DFT results

ordered Sr<sub>2</sub>Zn<sub>0.5</sub>Cd<sub>0.5</sub>PAs [Pm]
functional: DFT-HSE06
highest Γ-point phonon frequency of the simulation cell: 339.1 1/cm

Co<sub>2</sub>Zn<sub>2</sub>Ge [P-3m1]
functional: DFT-PBEsol
lowest q = 0 optical phonon frequency ν<sub>opt</sub> (minus sign if imaginary): 119.1 1/cm
basal-plane resistivity due to electron-phonon scattering at 300 K: 11.66 micro-ohm cm
ρ<sub>c</sub> (phonon-limited, 300 K): 27.31 micro-ohm cm
λ<sub>ep</sub>: 0.216
conduction-electron mean free path at 300 K: 8.619 nm

Zr<sub>8</sub>TaW [P-1]
functional: DFT-PBEsol
ρ: 8.693 g cm⁻³
average nearest-neighbor distance: 2.836 Å
lattice constant a: 5.757 Å
unit-cell parameter b: 5.759 Å
length of lattice vector c: 6.952 Å
mean interatomic distance between tungsten and its 8 nearest neighbouring atoms: 2.834 Å

cubic SrLaNi4 [F-43m, no. 216]
functional: PBEsol+DMFT
largest local d moment surviving at long times in the paramagnet: 0.089 Bohr magnetons
maximum instantaneous local moment of a d shell: 0.985 Bohr magnetons
mass enhancement m*/m: 1.468

SrLa<sub>2</sub>TiO<sub>6</sub> [C2/m]
functional: DFT-HSE06
atomic volume: 14.5 Å3/atom

Ag<sub>2</sub>ZnSiS<sub>2</sub>Se<sub>2</sub> [C2]
functional: DFT-r2SCAN
ΔE<sub>f</sub>: -0.52 eV atom⁻¹

SrCu<sub>2</sub>Zn [R-3m]
functional: DFT-PBEsol
remark: without LO-TO splitting
highest Γ-point phonon frequency: 225 1/cm

Ti2AlN [P63/mmc]
functional: PBEsol+DMFT
largest local d moment surviving at long times in the paramagnet: 0.065 Bohr magnetons
maximum instantaneous local moment of a d shell: 1.553 Bohr magnetons
mass enhancement m*/m: 1.167

ThCs2Br5I [I4mm], +0.8% uniaxial strain along [100]
functional: PBE0
atomic volume: 44.2 Å3/atom

B<sub>5</sub>PAs<sub>2</sub>Sb<sub>2</sub> [Imm2]
functional: HSE12s
calculated bandgap: 0.96 eV

PdAu [Pmma]
functional: DFT-PBEsol
D(E) averaged from about 0.2 eV below to about 0.2 eV above E<sub>F</sub>: 0.717 states/eV per atom
mean Fermi velocity ⟨v<sub>F</sub>⟩: 4.015 10⁵ m/s
VRH shear modulus G: 48.98 GPa
isotropic Young's modulus in the Voigt–Reuss–Hill (VRH) scheme: 135.2 GPa
VRH Poisson's ratio: 0.381
longitudinal sound speed in the polycrystalline material: 3.987 km/s

HfTeSe [C2/m], at a pressure of 4 GPa
functional: HSE06+D3(BJ)
atomic volume: 24.1 Å3/atom

ordered Sn<sub>0.2</sub>Si<sub>0.8</sub>C [Imm2]
functional: PET-OMat-S (machine-learned potential)
bulk elastic modulus: 185 GPa

Mg<sub>4</sub>SnTe<sub>5</sub> [Immm]
functional: DFT-HSE06
calculated E<sub>g</sub>^dir: 1.420 eV

ZrTa<sub>3</sub>Si<sub>4</sub>Te<sub>4</sub> [I4mm], (001) biaxial strain, ε<sub>∥</sub> = +2.4%, ε<sub>⊥</sub> = 0
functional: rVV10
D(E) averaged from about 0.4 eV below to about 0.4 eV above E<sub>F</sub>: 0.402 states/eV per atom
energy relative to the unstrained structure: 15.69 meV atom⁻¹
average of the two in-plane principal stresses (tension taken as positive): 4.452 GPa

VNi<sub>3</sub> [Fmmm]
functional: HISS
atomic volume: 10.6 Å3/atom
experiment: VNi3 (I4/mmm): volume 11.31 Å³/atom (diffraction)

orthorhombic tridymite (SiO<sub>2</sub>) [C222<sub>1</sub>], ε<sub>biax</sub> = +0.5% in the (001) plane
functional: PET-OMat-S (machine-learned potential)
energy relative to the unstrained structure: 0.179 meV atom⁻¹
average of the two in-plane principal stresses (tension taken as positive): 0.380 GPa

Na3ZnF6 [R3]
functional: DFT-HSE06
atomic volume: 13.2 Å3/atom

ScSbSe [I4/mmm], on the lattice of ScAsSe
functional: SOGGA11
calculated bandgap: 0.00 eV

NiCu2 [I4/mmm]
functional: EAM (force field)
lowest q = 0 optical phonon frequency ν<sub>opt</sub> (minus sign if imaginary): 154.6 1/cm

Au3AsS4 [Pmn21]
functional: r²SCAN-L
ΔE<sub>f</sub>: -0.01 eV atom⁻¹

HgSiF<sub>6</sub> [R-3], using the HgGeF<sub>6</sub> cell parameters
functional: DFT-r2SCAN
calculated bandgap: 3.72 eV

Na<sub>2</sub>PbHgCl<sub>6</sub> [R3]
functional: SOGGA
average electronic part of the relative permittivity: 3.866
long-wavelength refractive index n<sub>∞</sub> averaged over polarisation directions: 1.966
Δn (n<sub>e</sub> − n<sub>o</sub>): 0.013

TiVTa<sub>2</sub>O<sub>8</sub> [Imm2]
functional: DFT-PBEsol
bulk elastic modulus: 226 GPa

Cd<sub>4</sub>Hg<sub>2</sub>SSe<sub>5</sub> [P3m1]
functional: PET-OMat-S (machine-learned potential)
ΔE<sub>f</sub>: -0.47 eV atom⁻¹

CuAlSnSe<sub>4</sub> [I-4], (001) biaxial strain, ε<sub>∥</sub> = +2%, ε<sub>⊥</sub> = 0
functional: DFT (LDA)
lowest q = 0 optical phonon frequency ν<sub>opt</sub> (minus sign if imaginary): 66.47 1/cm

ordered InP<sub>0.5</sub>As<sub>0.25</sub>Sb<sub>0.25</sub> [P3m1], ε<sub>biax</sub> = -2% in the (0001) plane
functional: PET-OMAD-S (machine-learned potential)
lowest q = 0 optical phonon frequency ν<sub>opt</sub> (minus sign if imaginary): 30.59 1/cm

Ta<sub>2</sub>NbMn<sub>3</sub>Co<sub>3</sub>Ga<sub>3</sub> [Imm2]
functional: DFT-PBEsol
ρ: 11.00 g cm⁻³
average nearest-neighbor distance: 2.539 Å
lattice constant a: 4.152 Å
unit-cell parameter b: 12.46 Å
length of lattice vector c: 5.872 Å
mean interatomic distance between tantalum and its 8 nearest neighbouring atoms: 2.542 Å

WHf<sub>3</sub>S<sub>8</sub> [P-6m2]
functional: HSE06+D3(BJ)
D(E) averaged from about 0.4 eV below to about 0.4 eV above E<sub>F</sub>: 0.144 states/eV per atom
VRH shear modulus G: 29.72 GPa
isotropic Young's modulus in the Voigt–Reuss–Hill (VRH) scheme: 75.88 GPa
elastic modulus C<sub>11</sub>: 183.8 GPa
elastic modulus C<sub>12</sub>: 67.26 GPa
elastic modulus C<sub>13</sub>: 9.74 GPa

ordered In<sub>0.6</sub>Al<sub>0.4</sub>P<sub>0.8</sub>As<sub>0.2</sub> [Imm2]
functional: DSH+SOC
calculated E<sub>g</sub>^dir: 2.033 eV

In<sub>3</sub>AlP<sub>3</sub>Bi [R3m]
functional: DFT-r2SCAN
ΔE<sub>f</sub>: -0.28 eV atom⁻¹

HfO2 [Pca21]
functional: MACE-MPA-0 (machine-learned potential)
remark: without LO-TO splitting
highest Γ-point phonon frequency: 703 1/cm
experiment: HfO2 (P21/c): highest zone-centre phonon 773 cm⁻¹ (Raman scattering)